InB5N6 (Cm, #8) by PBE → atomic volume 8.0 Å3/atom
Li2CuAs (Fm-3m, #225) by vdW-DF-cx → lowest zone-center optical phonon frequency (negative if imaginary) 54.59 cm-1
Mn2FeTa2O8 (C2/c, #15) by r2SCAN → largest atomic spin magnetic moment 4.490 μ_B
ordered W0.5Mo0.5O3 (Amm2, #38), +1% biaxial strain in the (001) plane by PBEsol → cell parameter a 7.466 Å, lattice parameter b 5.542 Å, lattice parameter c 5.464 Å, density 5.520 g/cc, average nearest-neighbor distance 1.795 Å, shortest Mo–neighbor distance in the first coordination shell 1.739 Å
rutile hafnia, started as rutile by PW91 (remark: doubtful: it includes the strain energy of another functional's geometry) → energy relative to the Pa-3 phase -119.3 meV per atom
Cr3RuAs4 (P2/m, #10) by PET-OMat-S (machine-learned potential) → atomic volume 16.2 Å3/atom
Zn2PBr, isolated sheet, -0.75% uniaxial strain along a shortest lattice vector by r2SCAN+D3(BJ) (remark: doubtful) → VBM depth below vacuum 4.28 eV
In3CuS3Te2 (P-62m, #189) by PBEsol → atomic volume 33.6 Å3/atom
zinc-blende hafnium monocarbide (F-43m, #216), +1.5% uniaxial strain along [001] by PBE → strain energy 0.470 meV per atom, tension-positive uniaxial stress 0.726 GPa
ordered SnS1.5Se0.5, isolated sheet by HSE06@PBE → theoretical lowest direct band-gap energy E_dir 1.960 eV
VWSi4 (Cmmm, #65), -0.5% uniaxial strain along [100] by r2SCAN → theoretical band gap 0.00 eV
PdCuSn8 (C222, #21) by revPBE (remark: without LO-TO splitting) → ω_max(Γ) 156 cm-1
InTe (indium monotelluride) (P-6m2, #187) by HSE06@PBE → theoretical band gap 0.72 eV [expt.: InTe (tetragonal TlSe-type, I4/mcm): band gap = 0.4 eV (77 K, scanning tunnelling spectroscopy)]
BiVC2 (P6_3mc, #186), +2.4% biaxial strain in the (0001) plane by LDA → atomic volume 17.1 Å3/atom
ZrMoN2 (R-3m, #166), +4.5% shear strain between [0001] and [11-20] by PBE → average nearest-neighbor distance 2.186 Å, shortest Zr–neighbor distance in the first coordination shell 2.202 Å, maximum distance from Zr to its first-shell neighbors 2.274 Å
ordered Zr0.25Ti0.75O2 (P-4m2, #115) by PBE → theoretical band gap 2.10 eV
Ca3HoMn4O12 (Pm, #6) by PBE+U → cell parameter a 5.327 Å, lattice parameter b 7.563 Å, lattice parameter c 5.461 Å, lattice angle β of the conventional cell 90.30 deg
LaYAl2O6 (I-42m, #121), +3% biaxial strain in the (100) plane by PBE → theoretical lowest direct band-gap energy E_dir 3.390 eV
HfZr2GeO8 (P-4m2), at 5 GPa by PBE → relative change in volume ΔV/V0 -2.995 %
Ta3CN2 (Amm2), +1.6% uniaxial strain along [100] by PBEsol → maximum distance from Ta to its first-shell neighbors 2.186 Å, mean lateral strain ε_lat -0.319 %
YLuAl2O6 (I-42m, #121) by PBE → CBM effective mass 0.71 mₑ
Ba3LaPb2 (Immm, #71) by PBEsol → bulk elastic modulus 25 GPa
SnHg2Zn2S5 (Imm2, #44) by MACE-MPA-0 (machine-learned potential) → lowest zone-center optical phonon frequency (negative if imaginary) 27.93 cm-1
BaGeO3 (barium germanate) (R32, #155) by MACE-MPA-0+D3(BJ) (machine-learned potential) → formation energy from the elements -2.06 eV per atom